First-principles data

- potassium sulfhydrate (KHS) (space group Cmcm), Sb on the S site, sublattice concentration 1/8: BEEF-vdW substitution energy E_sub 3.11 eV
- anhydrous magnesium sulfate (MgSO4) (space group I41/amd), (110)-oriented surface, slab thickness = 11.6 Å: HISS E_vac − E_CBM 1.81 eV
- ErMg2 (space group P63/mmc): HSE06 electronic DOS in a window of about ±0.4 eV centered on the Fermi energy 0.767 states/eV per atom, spin polarisation near the Fermi level 12.87 %, largest atomic spin magnetic moment 3.201 μB [measured: ordered moment = 7.6 μB (for Er, 3.7 K, neutron powder diffraction)]
- AcKSeTe (space group R3m): PBEsol conduction-band effective mass 0.51 m₀
- AgCu3Ru2 (space group Amm2): r2SCAN+SOC formation energy 0.46 eV atom⁻¹
- AgCNS (space group Pnnm), Se substituting for S, 1 in 16: PBEsol computed widest gap in the density of states around E_F 2.093 eV, computed gap between the highest occupied and lowest unoccupied levels 2.093 eV [measured: AgCNS (C2/c): band gap = 3.4 eV (powder, nanostructure, diffuse reflectance)]
- Np (space group Pnma), (001) surface, 5.9 Å film: LDA+SOC surface energy γ 2.97 J/m^2
- (100) Au2BaGaMg surface (space group I-4m2), slab thickness = 6.6 Å: r2SCAN+SOC (remark: doubtful: it includes the strain energy of another functional's geometry) surface energy γ 0.81 J/m^2
- Au8Cu2Mn, slab model of the (110) surface, ≈8-Å-thick layer with the outermost Au substituted by Pd, indices in the ordered crystal's lattice basis: r²SCAN electronic DOS in a window of about ±0.2 eV centered on the Fermi energy 0.279 states/eV per atom
- SbTeY2 (space group R-3m), neutral Sb vacancy, vs. pure elements, 28 atoms/cell: r²SCAN E_form 3.92 eV
- (010) AuCa2Pt surface (space group P21/m), slab thickness = 8.8 Å: optB88-vdW workfunction 3.35 eV
- AlAs2In (space group P3m1): r²SCAN lattice parameter a 4.152 Å, lattice constant c 6.843 Å
- Pd2SnTi, slab model of the (100) surface, t_film ≈ 8 Å, surface ∥ parent {110}_tet, Pt replacing the outermost Pd: HSE06 workfunction 4.37 eV
- Fe17H3Th2 (space group R-3m): r²SCAN electronic DOS in a window of about ±0.4 eV centered on the Fermi energy 0.575 states/eV per atom, spin polarisation near the Fermi level -45.06 %, largest atomic spin magnetic moment 2.716 μB
- Hf4PdRh (space group Cmmm): PBEsol (remark: without LO-TO splitting) top zone-centre optical mode 175 cm⁻¹
- (11-20) AuInSc surface (space group P-6m2), slab thickness = 11.6 Å: r²SCAN surface energy γ 1.25 J/m^2
- Ni3In (space group P63/mmc): r²SCAN total magnetic moment per atom 0.20 μB per atom
- MgCu2SiS2Se2 (space group C2), neutral Si-on-Mg antisite, 32-atom cell: HISS computed widest gap in the density of states around E_F 0.833 eV, computed gap between the highest occupied and lowest unoccupied levels 0.833 eV
- Cd4ZnS4Se (space group Imm2), (010) surface, 4.1 Å film: HSE03+SOC E_vac − E_CBM 3.50 eV
- UAs (space group Pm-3m), (110) surface, 7.3 Å film: PBEsol mean NN distance 2.925 Å, distance between the top and bottom atomic planes of the slab 5.113 Å, smallest interatomic separation 2.856 Å
- A15 AuNb3, As on the Nb site, sublattice concentration 1/24: r²SCAN substitution energy E_sub -0.03 eV
- Mg2S2SeZn (space group Cmc21): r²SCAN directional harmonic mean hole mass ⟨1/m_h*⟩⁻¹ 0.664 m₀
- Ni6ZnGa8 (space group R-3), neutral Ga vacancy (6-fold site), 30-atom cell: r2SCAN+rVV10 electronic DOS in a window of about ±0.4 eV centered on the Fermi energy 0.397 states/eV per atom
- (11-20) BMg surface (space group R-3m), slab thickness = 4.7 Å: HSE06 (remark: doubtful: it includes the strain energy of another functional's geometry) surface energy γ 1.72 J/m^2
- Tl2InBiBr6 (space group R3), Cl substituting for Br (site 2 of 2), 1 in 18: LDA (remark: doubtful: it includes the strain energy of another functional's geometry) substitution energy E_sub -0.22 eV
- GaMgS4Y (space group Imma), neutral Mg antisite on the Ga site, vs. pure elements, 28 atoms/cell: r²SCAN E_form -0.29 eV
- Cu6ScSi2 (space group P4/mmm), neutral Si vacancy, 36 atoms/cell: SG4 electronic DOS in a window of about ±0.4 eV centered on the Fermi energy 0.372 states/eV per atom
- WMo2Ru3 (space group P-6m2): r²SCAN lattice parameter a 2.757 Å, lattice constant c 13.30 Å
- (311) fcc metallic silver surface, slab thickness = 7.3 Å: PET-MAD-S 1.6 (machine-learned potential) surface energy γ 1.10 J/m^2 [measured: Ag (Fm-3m): mean surface energy = 1.12 J/m² (solid at melting point)]
- elemental bismuth (Bi) (space group P63/mmc), neutral Bi vacancy, vs. pure elements, 32 atoms/cell: SG4 (remark: doubtful: it includes the strain energy of another functional's geometry) E_form 1.62 eV [measured: Bi (rhombohedral, R-3m): vacancy formation energy = 0.35 eV]
- FeCo3 (space group P-3m1), (10-10) surface, 10.6 Å film: PBEsol (remark: doubtful) total magnetic moment per atom 1.41 μB per atom
- (10-10) Al3IrPd2Y3 surface (space group P-62m), slab thickness = 12.1 Å: PBEsol workfunction 3.13 eV